r2SCAN gives Sr2BiAlO6 [Fm-3m] a volume of 12.5 Å³/atom.

Experimentally, UP2O7 (Pna21) has a volume of 13.00 Å³/atom (diffraction). r2SCAN+U predicts that orthorhombic UP₂O₇ [Pna2₁] has a volume of 13.2 Å³/atom.